DFT results

Compound, Symmetry, System, Method, Remark, Result, lab value
orthorhombic In5P4Sb, Imm2, "-3.6% equibiaxial strain in (100), other strain components zero", MACE-MPA-0 (machine-learned potential), -, lowest optical phonon at the zone centre (negative if imaginary) 37.77 cm⁻¹, -
tetragonal Rh2Ni2AsP, P4mm, -, PET-OMat-S (machine-learned potential), -, bulk modulus 207 GPa, -
rhombohedral MgCd4S3Te2, R3m, in the MgZn4S3Te2 lattice, mTASK, -, calculated band gap 1.89 eV, -
orthorhombic K2PdF3Cl, Amm2, -, r2SCAN+D3(BJ)-ATM, doubtful, electron effective mass 1.63 electron masses, -
NbWAl, Cmcm, -, hybrid DFT (HSE06), without LO-TO splitting, highest zone-center phonon 341 cm⁻¹, -
monoclinic K4HCl2Br, P2/m, -, DFT-PBEsol, -, calculated band gap 3.71 eV, -
L12-ordered Fe3Pt, -, -, WC, -, density of states within about 0.2 eV of the Fermi level 1.173 states/eV per atom; mean Fermi velocity 3.002 10⁵ m/s; spin polarisation near the Fermi level -55.96 %; largest spin moment on one atom 2.750 μB, ordered moment 2.7 μB (for Fe)
MgSiO3, Ibam, -, evGW@r2SCAN, -, calculated band gap 8.13 eV, "MgSiO3 (enstatite, Pbca): band gap 8.8 eV (300 K, normal-incidence specular reflectance)"
BaAu2Sn, R-3m, -, DFT (r2SCAN), -, formation energy -0.61 eV per atom, -
monoclinic Y6Ge3Se2S, C2/m, "+1.5% equibiaxial strain in (001), other strain components zero", SevenNet-l3i5 (machine-learned potential), without LO-TO splitting, highest zone-center phonon 185 cm⁻¹, -
tetragonal WCu2In, P4/mmm, -, DFT (r2SCAN), -, formation energy 0.31 eV per atom, -
monoclinic In2C3N6, C2/m, in the Y2C3N6 lattice, GW (G0W0 from r2SCAN), -, calculated band gap 1.59 eV, -
inverse perovskite Ca3SnO, -, uniaxial strain ∥ [111]: -4.5%, DFT-PBEsol, -, calculated band gap 0.00 eV, -
rhombohedral TlInBr3, R3, -, DFT-PBEsol, -, formation energy -0.89 eV per atom, -
LiZrIrGe, F-43m, -, vdW-DF-cx, -, calculated band gap 1.56 eV, -
Cs2TlCl3, Immm, -, hybrid DFT (HSE06), -, longest distance from Cs to its first shell of neighbours 3.550 Å, -
tetragonal La2RuGaSb, P4/mmm, -, DFT-PBEsol, -, lowest optical phonon at the zone centre (negative if imaginary) -63.46 cm⁻¹, -
tetragonal InSn, P4/mmm, -, DFT (r2SCAN), -, volume 26.9 Å³ per atom, -
monoclinic ScVO4, P2/c, external pressure of 6 GPa, DFT-PBEsol, -, volume 9.7 Å³ per atom, ScVO4 (I41/amd) at ambient pressure: volume 11.72 Å³/atom (diffraction)
tetragonal Hf3TaRh2, P4/mmm, -, DFT (r2SCAN), -, "density of states within about 0.2 eV of the Fermi level 0.605 states/eV per atom; Drude plasma energy (mean over directions) 4.820 eV; Drude plasma energy (in the basal plane) 5.659 eV; Drude plasma energy (along c) 2.377 eV; resistivity times mean free path, ρλ (mean over directions) 11.52 10⁻¹⁶ Ω m²; resistivity times mean free path, ρλ (in the basal plane) 8.369 10⁻¹⁶ Ω m²", -
tetragonal ZrHf2Ru3, P4/mmm, in the ZrTi2Ru3 lattice, optB88-vdW, -, density of states within about 0.2 eV of the Fermi level 0.265 states/eV per atom, -
monoclinic HgBiOS, C2, -, MACE-MPA-0 (machine-learned potential), -, bulk modulus 27 GPa, -
rhombohedral MgY2HfO6, R3, -, DFT (LDA), doubtful: it includes the strain energy of another functional's geometry, formation energy -3.73 eV per atom, -
rhombohedral B5PAsSb3, R3m, "+1.5% equibiaxial strain in (10-10), other strain components zero", LAK, -, calculated smallest direct gap 1.304 eV, -